Simulation summary

Formula & Symmetry & System & Theory & Remark & Result & observed \\
\hline
monoclinic ordered Ta$_{0.4}$Nb$_{0.6}$C & No. 12 & - & DFT-LDA & - & density of electronic states g(E) within roughly 0.2 eV on either side of the Fermi level 0.325 states/eV per atom & - \\
cubic strontium boride & No. 221 & - & PET-OMAD-S (machine-learned potential) & - & volume 10 Å³ per atom & - \\
Ga3PAs2 & Cm & +2.4% uniaxial strain along [001] & DFT (PBE) & - & m$_e$* 0.04 m₀ & - \\
tetragonal NaTaSO$_2$ & No. 123 & (110) biaxial strain, ε$_∥$ = +2%, ε$_⊥$ = 0 & DFT-LDA & - & avg. NN distance r$_{NN}$ 2.233 angstrom; smallest first-neighbour distance of sodium 2.756 angstrom; distance from Na to its farthest first-shell neighbor 2.811 angstrom & - \\
tetragonal manganese aluminum telluride MnAl$_2$Te$_4$ & No. 121 & shear strain of +1.8% between the [001] and [100] directions & DFT (PBE) & - & avg. NN distance r$_{NN}$ 2.669 angstrom; smallest first-neighbour distance of manganese 2.710 angstrom; distance from Mn to its farthest first-shell neighbor 2.718 angstrom & - \\
RuPt & P4/mmm & -1.6% biaxial strain in the (001) plane & WC & - & volume 14 Å³ per atom & - \\
tetragonal SiTi$_3$Se$_8$ & No. 115 & P = 1 GPa & DFT-LDA & - & theoretical E$_{gap}$ 0.0 eV & - \\
trigonal Pb$_3$S$_2$Se & No. 164 & - & optB88-vdW & - & second-order elastic constant C$_{33}$ 79.94 GPa; second-order elastic constant C$_{44}$ 46.95 GPa; ν (Hill average) 0.267; polycrystalline longitudinal sound velocity 3.550 km s⁻¹; polycrystalline transverse sound velocity 2.002 km s⁻¹; elastic Debye temperature θ$_D$ 219.1 K & - \\
Al2ZrO5 & Cmcm & +2.25% shear strain between [100] and [001] & r2SCAN meta-GGA & - & theoretical E$_{gap}$ 5.3 eV & - \\
orthorhombic Pd-Cu compound Pd$_3$Cu & No. 65 & (001) biaxial strain, ε$_∥$ = +1.6%, ε$_⊥$ = 0 & DFT (PBEsol) & doubtful & energy relative to the unstrained structure 9.125 meV/atom & - \\
SnBiSbTe4 & - & sheet & HSE06@PBE & - & E$_{vac}$ − E$_{CBM}$ 4.3 eV & - \\
orthorhombic ordered Ga$_{0.5}$Al$_{0.5}$P$_{0.75}$As$_{0.25}$ & No. 38 & shear strain of +1.8% between the [001] and [010] directions & DFT (PBEsol) & - & avg. NN distance r$_{NN}$ 2.369 angstrom; smallest first-neighbour distance of arsenic 2.418 angstrom; distance from As to its farthest first-shell neighbor 2.438 angstrom & - \\
10H-carborundum & No. 156 & -1.2% uniaxial deformation along [0001] & EDIP (force field) & - & volume 10 Å³ per atom & unstrained SiC (P3m1): volume = 10.34 Å³/atom (diffraction) \\
cubic cadmium gallium oxide & No. 227 & fixed CdIn$_2$O$_4$ cell & DFT (PBE) & - & m$_e$* 0.09 m₀ & - \\
rhombohedral ordered GeSc$_2$Se$_{1.5}$Te$_{2.5}$ & No. 160 & - & optB88-vdW & - & volume 30 Å³ per atom & - \\
orthorhombic hafnium(IV) silicate & No. 65 & - & DFT (PBE) & without LO-TO splitting & highest optical phonon frequency at Γ 831 cm-1 & HfSiO4 (I41/amd): highest zone-centre phonon = 1018 cm⁻¹ (Raman spectroscopy) \\